Crystal & Space group & Case & Method & Remark & Result & experiment \\
\hline
Sr$_2$MgWO$_6$ (strontium magnesium tungstate) & C2/m, #12 & - & a hybrid's calculation of manganese's light (HSE06 ΔSCF on r²SCAN+U's structure, scaled to measurement) & relaxed in a mixed state, so perhaps too high & photon energy of Mn(II) emission 1.352 eV & - \\
RbBa$_2$As$_5$ & Cmc2$_1$, #36 & - & HSE06 & - & computed bandgap 0.87 eV & - \\
CeRhCd & Cmcm, #63 & - & r²SCAN & - & theoretical density 8.91 g/cc; decomposition energy ΔE$_d$ (compound minus competing phases) -3 meV/atom; crystal binding energy relative to isolated atoms 4.13 eV atom⁻¹; electronic density of states at the Fermi level N(E$_F$) 1.11 per eV per atom & - \\
β-nickel pyrophosphate & - & - & r²SCAN+U & - & average surface energy of the equilibrium crystal shape 0.76 J/m²; sphericity Ψ of the equilibrium particle shape 0.857 & - \\
Na2Cu(C3H2O3N3)4·6H2O & P-1 & - & r²SCAN+rVV10 & - & modulus of elasticity in shear 13 GPa; Young's modulus 32 GPa & - \\
CuPt$_2$Se$_4$ & Fd$\bar{3}$m, #227 & - & r²SCAN+rVV10 & - & modulus of elasticity in shear 28 GPa; Young's modulus 78 GPa & - \\
BiB3O6 & C2 & - & HSE06 & - & computed bandgap 5.19 eV & band gap 4.55 eV (single crystal) \\
Ta$_2$V$_3$Mn(01$\bar{1}$5) surface & R$\bar{3}$m, #166 & spin-unpolarized & PBEsol & - & E$_{surf}$ 3.44 J/m² & - \\